Computed values

Within r2SCAN, GdAl22O34 [P-1] is found to have a shear modulus of 74 GPa and a Young's modulus of 193 GPa.
Y2CoTi2N5 [Cm] was studied in r2SCAN, where its net magnetic moment equals 0.00 μB/atom.
Within r2SCAN, Zn3CoTaN4 [Pm] (remark: the magnetic order is undecided) is found to have a largest atomic moment of 1.61 μB, a magnetisation of 0.12 T, a size of the spin polarisation at Fermi level of 1 % and a lead of parallel spins over the best other order of 0.0 meV per magnetic atom.
Fe3ScO6 [Cm] was studied in r2SCAN+U, where its bulk modulus equals 154 GPa.
Ta4FeSi [P4/mcc] was studied in r2SCAN with spin-orbit coupling in second variation, where its orbital moment of the most magnetic atom in r2SCAN equals 0.035 μB.
The (001) surface of K2Mg2TeO6 [C2/m] was studied in r2SCAN (remark: may be polar), where its surface energy equals 1.91 J/m2.
Ti4Mn5FeSi2 [P2/m] was studied in r2SCAN, where its bulk modulus equals 132 GPa.
Within r2SCAN+U, CrVO3 [Ibca] is found to have a formation energy of -2.42 eV/atom.
Within r2SCAN+rVV10, BiCuTiO4 [Cmme] is found to have a volume of 13.0 Å³/atom.
Within HSE06, B2S [P-3m1] is found to have a calculated band gap of 0.00 eV.
Within r2SCAN+rVV10, ZrTa2O7 [P1] is found to have a net magnetic moment of 0.00 μB/atom.
Zn2BeN2 [P63/mmc] was studied in r2SCAN, where its net magnetic moment equals 0.00 μB/atom.
Within r2SCAN+rVV10, YMoSbO7 [P21/c] is found to have a volume of 12.5 Å³/atom.
Within r2SCAN, the (010) surface of LiBO2 [Cc] is found to have an ionization energy of 6.80 eV.
Within r2SCAN, WTeO6 [Imma] is found to have a bulk modulus of 134 GPa.
Within r2SCAN, Er3NiAl3Ge2 [P-62m] is found to have a formation energy of -0.82 eV/atom.
CuIn2Si2N5 [Aea2] was studied in r2SCAN, where its calculated least direct gap equals 0.81 eV.
Within r2SCAN+rVV10, Ni3GeS5 [P21] is found to have a formation energy of -0.42 eV/atom.
Fe9Ge [C2] was studied in r2SCAN, where its net magnetic moment equals 2.44 μB/atom.
Within DD-r2SCANH, aluminum orthophosphate [Cc] is found to have an excess of the least direct gap over the band gap by DD-r2SCANH of 0.32 eV.
Within r2SCAN, Ga2HfTaN5 [Pmn21] is found to have a calculated band gap of 2.31 eV.
Within r2SCAN+U, MgCr(O2)(PO4) [C2/m] is found to have a volume of 10.8 Å³/atom.
LaAg [P21/m] (ISPIN = 1) was studied in r2SCAN, where its volume equals 28.6 Å³/atom. When LaAg (Pm-3m) is measured, the volume is 26.58 Å³/atom (diffraction).
The (0001) surface of Bi6Sb4Se15 [P-3] was studied in r2SCAN+rVV10, where its surface energy equals 0.10 J/m2.
NiSb2Te5 [P1] was studied in r2SCAN+rVV10, where its density equals 6.55 g/cm³, its energy above competing phases equals 46 meV/atom, its cohesive energy equals 3.00 eV/atom and its states at Fermi level equals 0.18 per eV per atom.
CrMn4C3 [Cmcm] was studied in r2SCAN, where its shear modulus equals 109 GPa and its Young's modulus equals 268 GPa.
Within r2SCAN+U, FeTiO3F [P21] is found to have a volume of 10.8 Å³/atom.
CuV8O20 [Pmm2] was studied in r2SCAN, where its volume equals 12.9 Å³/atom.
Within r2SCAN, molybdenum monoxide [R-3m] is found to have a density of 7.13 g/cm³, a cohesive energy of 5.48 eV/atom and a states at Fermi level of 0.457 per eV per atom.
La5CoGa2 [Pbam] was studied in r2SCAN, where its formation energy equals -0.37 eV/atom.
Rh2RuTe6 [Cm] was studied in r2SCAN+rVV10, where its net magnetic moment equals 0.00 μB/atom.
Within r2SCAN+rVV10, GaSiSb [Pmn21] is found to have a volume of 25.3 Å³/atom.